| compound | space group | experimental value | theory | result |
|---|---|---|---|---|
| KTP-type rubidium titanyl arsenate | - | a = 13.261, b = 6.679, c = 10.769 Å (295 K, diffraction, on the paper's own axes) | revPBE+D3 | lattice constant a 13.354 Å; lattice constant b 6.753 Å; lattice constant c 10.770 Å |
| Bi3O4Cl | C2/c | - | HSEsol | lattice constant a 19.142 Å; lattice constant b 5.628 Å; lattice constant c 5.666 Å; cell angle β 105.61 degrees |